Calculated properties

Crystal & Symmetry & System & Method & Remark & Result & measured \\
\hline
NaTl-type LiZn & Fd-3m, No. 227 & - & RPBE & - & lattice constant a 6.267 Å & a = 6.222 Å (NaTl type (B32)) \\
perovskite compound SrTiO$_{3}$ & - & biaxially strained (111) film, ε = -1%, space group C2/c, pseudo-cubic frame with a ≤ b ≤ c & r2SCAN+rVV10 & not checked against measurements; its symmetry isn't settled & lattice constant a 3.876 Å; lattice constant b 3.876 Å; lattice constant c 3.886 Å; volume per formula unit 58.37 Å³; mean bond angle at the anions that join octahedra 172.7 degrees; largest deviation of a cell angle from 90° 0.7 degrees & - \\
zinc-blende Al$_{0.67}$Sc$_{0.33}$N doped with 12.5% Mg on the cation sublattice and compensated by 4.17% vacancies on the N sublattice & - & cell and ions relaxed to zero stress, single Al$_{26}$Sc$_{16}$Mg$_{6}$N$_{46}$ SQS cell & r²SCAN & not checked against measurements & lattice constant a 4.602 Å & - \\
w-Al$_{0.67}$Sc$_{0.33}$N with 4.17% of the anion sites occupied by C and 4.17% by O & - & cell and ions relaxed to zero stress, single Al$_{32}$Sc$_{16}$C$_{2}$N$_{44}$O$_{2}$ SQS cell & HSE06 & not checked against measurements & lattice constant a 3.277 Å; lattice constant c 4.956 Å & - \\
In-substituted Al$_{0.83}$Sc$_{0.17}$N in the layered hexagonal phase, kept flat, with In at 4.17% cation-site occupancy & - & cell and ions relaxed to zero stress, single Al$_{38}$Sc$_{8}$In$_{2}$N$_{48}$ SQS cell & PBEsol & not checked against measurements & lattice constant a 3.385 Å; lattice constant c 4.255 Å & - \\
Sr$_{4}$Hf$_{3}$O$_{10}$ member of the Ruddlesden-Popper homologous series & - & SG P21/c, stress = 0, ideal RP axes a ≤ b & LDA & this method missed its lab check; the Ruddlesden-Popper cell can't hold tilts that may lower it & lattice constant a 4.044 Å; lattice constant b 4.044 Å; lattice constant c 28.648 Å; volume per formula unit 234.22 Å³ & - \\
Sc-substituted GaN in the layered hexagonal phase, kept flat, with Sc at 8.33% cation-site occupancy & - & in-plane cell vectors of the wurtzite phase's (0001) plane scaled by -1% biaxial strain, one special quasi-random Ga$_{44}$Sc$_{4}$N$_{48}$ cell & r²SCAN & not checked against measurements & lattice constant a 3.180 Å; lattice constant c 5.245 Å & - \\
Yb-substituted GaN in the layered hexagonal phase, kept flat, with Yb at 8.33% cation-site occupancy & - & cell and ions relaxed to zero stress, single Ga$_{44}$Yb$_{4}$N$_{48}$ SQS cell & LDA & not checked against measurements & lattice constant a 3.334 Å; lattice constant c 4.648 Å & - \\
InP & - & - & HSE06 (as a correction to r2SCAN forces) & - & lattice constant a 5.922 Å & a = 5.87 Å (cubic, single crystal) \\
layered hexagonal (held flat) AlN with Mg on 8.33% of the cation sites and Ti on 8.33% of the cation sites & - & clamped to the wurtzite phase's (0001) plane at -3% biaxial strain, one quasi-random Al40Mg4Ti4N48 cell & LDA & not checked against measurements & lattice constant a 3.037 Å; lattice constant c 4.514 Å & - \\
polar orthorhombic (Pca21) ZrO2 with Be on 6.25% of the cation sites and compensating vacancies on 3.12% of the O sites & - & stress-free, one quasi-random Zr30Be2O62 cell & r2SCAN+rVV10 & not checked against measurements & lattice constant a 5.265 Å; lattice constant b 5.057 Å; lattice constant c 5.096 Å & - \\
Pd$_{5}$Ga$_{3}$ & Pbam, No. 55 & lattice parameters ordered b > a > c & r²SCAN & - & lattice constant a 5.465 Å; lattice constant b 10.579 Å; lattice constant c 4.030 Å & a = 5.42, b = 10.51, c = 4.03 Å (diffraction, on the paper's own axes) \\
wurtzite Al$_{0.75}$Sc$_{0.25}$N with Hf on 8.33% of the cation sites and C on 8.33% of the anion sites & - & cell and ions relaxed to zero stress, single Al$_{32}$Sc$_{12}$Hf$_{4}$C$_{4}$N$_{44}$ SQS cell & r2SCAN+rVV10 & not checked against measurements & lattice constant a 3.291 Å; lattice constant c 4.954 Å & - \\
rock salt AlN with Zn on 18.8% of the cation sites and compensating vacancies on 6.25% of the N sites & - & stress-free, one quasi-random Al39Zn9N45 cell & PBEsol & not checked against measurements & lattice constant a 4.107 Å & - \\
wurtzite Al0.67Sc0.33N with Mg on 6.25% of the cation sites and compensating vacancies on 2.08% of the N sites & - & stress-free, one quasi-random Al29Sc16Mg3N47 cell & r²SCAN & not checked against measurements & lattice constant a 3.291 Å; lattice constant c 5.002 Å & - \\
LaNiP & P63/mmc & - & r²SCAN & - & lattice constant a 4.011 Å; lattice constant c 16.516 Å & - \\
ScPd & Pm-3m & - & RPBE & - & lattice constant a 3.3479 Å & a = 3.282 Å (CsCl type) \\
wurtzite AlN with Sc on 8.33% of the cation sites & - & (0001) film at +3% biaxial strain, one quasi-random Al44Sc4N48 cell & PBEsol & not checked against measurements & lattice constant a 3.245 Å; lattice constant c 4.863 Å & - \\
wurtzite Al$_{0.75}$Sc$_{0.25}$N:Zr with 18.8% cation-site substitution and 6.25% of cation sites vacant for charge compensation & - & cell and ions relaxed to zero stress, single Al$_{24}$Sc$_{12}$Zr$_{9}$N$_{48}$ SQS cell & LDA & not checked against measurements & lattice constant a 3.419 Å; lattice constant c 4.546 Å & - \\
perovskite SrTiO$_{3}$:La,Al (1 La_Sr + 1 Al_Ti per 4 f.u.) & - & lowest arrangement found, (001) film clamped to the lattice of SrVO3, space group P2, pseudocubic axes a ≤ b & LDA & not checked against measurements; for one orientation of the dopants & lattice constant a 3.776 Å; lattice constant b 3.776 Å; lattice constant c 3.883 Å; volume per formula unit 55.38 Å³; mean bond angle at the anions that join octahedra 170.4 degrees & - \\
rock-salt MgO supercell with 4 of its 16 Mg atoms replaced by Be & - & (111) layer, ε$_{biaxial}$ = 0%, one quasi-random configuration, SG P1, pseudocubic setting with a ≤ b ≤ c & LDA & not checked against measurements; for one orientation of the dopants & lattice constant a 4.114 Å; lattice constant b 4.115 Å; lattice constant c 4.144 Å; volume per formula unit 17.52 Å³; largest deviation of a cell angle from 90° 1.4 degrees & - \\
Ca4In2N & I41/amd & - & r²SCAN & - & lattice constant a 4.905 Å; lattice constant c 28.940 Å & a = 4.911, c = 29.077 Å (powder diffraction) \\
(Al, Ta) co-doped CaTiO$_{3}$ perovskite (1 Al and 1 Ta on Ti sites per 8 f.u.) & - & lowest-energy config. found, stress = 0, SG P-1, pseudocubic a ≤ b ≤ c & r2SCAN+rVV10 & not checked against measurements & lattice constant a 3.803 Å; lattice constant b 3.807 Å; lattice constant c 3.810 Å; volume per formula unit 55.16 Å³; mean bond angle at the anions that join octahedra 155.1 degrees; largest deviation of a cell angle from 90° 0.7 degrees & - \\
rutile-structured TiO$_{2}$ & - & film orientation: (101), in-plane lattice: clamped to RuO$_{2}$, space group: P21/c, axes: ideal rutile cell & LDA & not checked against measurements & lattice constant a 4.580 Å; lattice constant b 4.430 Å; lattice constant c 2.930 Å; volume per formula unit 29.72 Å³; largest deviation of a cell angle from 90° 1.0 degrees & - \\
Mg-Sn co-doped h-BN-like AlN (4.17% Mg, 4.17% Sn of cation sites), constrained to be planar & - & cell and ions relaxed to zero stress, single Al$_{44}$Mg$_{2}$Sn$_{2}$N$_{48}$ SQS cell & PBEsol & not checked against measurements & lattice constant a 3.326 Å; lattice constant c 4.194 Å & - \\
wz-AlN with a cation-site Sc concentration of 33.3% & - & (0001) film, +2% epitaxial strain, one Al$_{32}$Sc$_{16}$N$_{48}$ SQS supercell & r²SCAN & not checked against measurements & lattice constant a 3.329 Å; lattice constant c 4.880 Å & - \\
anatase TiO2 with 1 Al for Ti and 1 V for Ti in 8 formula units & - & lowest arrangement found, stress-free, space group P2, the ideal anatase cell's axes a ≤ b & PBEsol & not checked against measurements & lattice constant a 3.735 Å; lattice constant b 3.735 Å; lattice constant c 9.512 Å; volume per formula unit 33.17 Å³; largest deviation of a cell angle from 90° 0.2 degrees & - \\
AlN (wurtzite), In content 16.7% and Y content 16.7% of cation sites & - & cell and ions relaxed to zero stress, single Al$_{32}$In$_{8}$Y$_{8}$N$_{48}$ SQS cell & LDA & not checked against measurements & lattice constant a 3.266 Å; lattice constant c 5.167 Å & - \\
rutile-phase TiO$_{2}$ containing 1 Zn in place of Ti and 1 vacant O site per 16 formula units & - & space group Cm, lowest-energy configuration sampled, fully relaxed at zero pressure, a ≤ b in the parent rutile frame & LDA & not checked against measurements & lattice constant a 4.560 Å; lattice constant b 4.560 Å; lattice constant c 2.926 Å; volume per formula unit 30.43 Å³; largest deviation of a cell angle from 90° 0.9 degrees & - \\
anion-doped polar o-HfO$_{2}$ with 3.12% of the anion sites occupied by N and 1.56% of the O sites vacant as charge compensation & - & (111) thin film biaxially strained by +2%, Hf$_{32}$O$_{61}$N$_{2}$ simulation cell & PBEsol & not checked against measurements & lattice constant a 5.281 Å; lattice constant b 5.061 Å; lattice constant c 5.086 Å & - \\
Gd-substituted GaN in the layered hexagonal phase, kept flat, with Gd at 25% cation-site occupancy & - & cell and ions relaxed to zero stress, single Ga$_{36}$Gd$_{12}$N$_{48}$ SQS cell & LDA & not checked against measurements & lattice constant a 3.461 Å; lattice constant c 4.761 Å & - \\
wurtzite Ga0.75Sc0.25N with B on 4.17% of the cation sites & - & stress-free, one quasi-random Ga34Sc12B2N48 cell & PBEsol & not checked against measurements & lattice constant a 3.244 Å; lattice constant c 5.147 Å & - \\